DFT results

We ran HSE06 on AlBN2 in Cm (+0.5% biaxial strain in the (100) plane) and found that its calculated bandgap is 4.2 eV. When orthorhombic Ga4AlSb4As in Imm2 is calculated with r2SCAN+SOC, the calculated bandgap is 0.4 eV. When Cd3Hg2Zn2S7 in R3m is calculated with r2SCAN, the calculated bandgap is 0.8 eV. We ran vdW-DF3-opt2 on orthorhombic Ta2WNb3 in Amm2 and found that its calculated bandgap is 0.0 eV. When Ga2AlBSb4 in I-42m is calculated with HSE06, the calculated bandgap is 1.0 eV. When monoclinic Te2AsPSe in C2/m is calculated with GW (G0W0 from r2SCAN), the calculated bandgap is 0.6 eV. We ran PBEsol on FeSeS in Pmn21 (+2.25% shear strain between [010] and [001]) and found that its calculated bandgap is 0.6 eV. When tetragonal Zr2InAl in P4/mmm (+1% (100) biaxial strain) is calculated with HISS, the calculated bandgap is 0.0 eV. We ran r2SCAN+rVV10 on rhombohedral HgHfO3 in R-3c and found that its calculated bandgap is 1.8 eV. When trigonal ZnCd2Se3 in P3m1 (uniaxial strain ε = -2% along [0001]) is calculated with HSE06, the calculated bandgap is 1.6 eV. Experiment gives unstrained ZnCd2Se3 (alloy, P63mc) a band gap of 1.99 eV (295 K, photoluminescence). When monoclinic Sr4Te2BrCl3 in Cm is calculated with DD-RSH-CAM, the calculated bandgap is 4.7 eV. When trigonal Hf2TaSe3Te3 in P3m1 ((0001)-plane biaxial strain: -4.5%, cell clamped out of plane) is calculated with LDA, the calculated bandgap is 0.0 eV. We ran HSE06 on beta1-Cu3Al (uniaxial strain ε = +2% along [001]) and found that its calculated bandgap is 0.0 eV. When In3YSb2S6 in Cm is calculated with HSE06, the calculated bandgap is 1.6 eV. When rhombohedral Cd2Sc2O5 in R3m is calculated with HSE06, the calculated bandgap is 3.1 eV. When monoclinic BaBi2O4 in C2/m ((100)-plane biaxial strain: +2.4%, cell clamped out of plane) is calculated with RS-DDH, the calculated bandgap is 4.3 eV. When tetragonal ScInAl2N4 in P-4m2 (-1.2% (100) biaxial strain) is calculated with DSH, the calculated bandgap is 3.5 eV. When cubic CmCo2 in Fd-3m is calculated with LDA (remark: not the ground state), the calculated bandgap is 0.0 eV. When rhombohedral In2Te in R-3m is calculated with HSE06, the calculated bandgap is 0.0 eV. We ran EV93 on monoclinic LuVO4 in P2/c and found that its calculated bandgap is 1.9 eV. As measured, LuVO4 (I41/amd) has an optical gap of 3.76 eV (at an unstated temperature, by optical absorption, on a single crystal). We ran HSE06 on hexagonal SrAgSn in P63/mmc and found that its calculated bandgap is 0.0 eV. We ran HSE03 on monoclinic Zn3PI3 in Pm (-3.6% [100] uniaxial strain, lateral dimensions fixed) and found that its calculated bandgap is 2.8 eV. We ran LDA on rhombohedral Ti2Pd2GeSi in R3m (+2.4% (0001) biaxial strain) and found that its calculated bandgap is 0.5 eV. We ran WC on tetragonal MgCuZn2 in I4/mmm and found that its calculated bandgap is 0.0 eV.